Simulation summary

Within r²SCAN+rVV10, Cs6SbTe5O11F7 (P-1) is found to have a ΔE_f of -1.96 eV/atom.
Within r²SCAN+rVV10, SiBAsO₆ (#19) is found to have an energy separation to the next conduction band at the CBM of 0.58 eV, a closest approach in energy of the top valence band to the next lower band around the VBM of 0.00 eV, a smallest principal effective mass of holes of 7.09 mₑ, a maximum eigenvalue of the hole effective-mass tensor of 14.92 mₑ, a splitting between the spin-up and spin-down valence band maxima of 0.00 eV and a splitting between the top two valence bands at the VBM of 0.07 eV.
Within DFT-HSE06, SrBi₂O₄ (#62) is found to have a calculated energy band gap of 2.55 eV.
Within DFT-r2SCAN, the (321) surface of V (Im-3m) is found to have a workfunction of 4.21 eV. When V (Im-3m) is measured, the work function is 4.3 eV.
Mo₂P₃ (#187) was studied in DFT-r2SCAN, where its rigidity modulus equals 105 GPa and its elastic modulus (E) equals 263 GPa.
brown phase BaNd₂CuO₅ was studied in DFT-r2SCAN, where its ΔE_f equals -2.86 eV/atom.
Ba3CoTa2O9 (P-3m1) was studied in r²SCAN+U, where its ΔE_f equals -3.15 eV/atom.
Within r²SCAN+U, lithium nickel vanadate (#62) is found to have a K_0 of 96 GPa.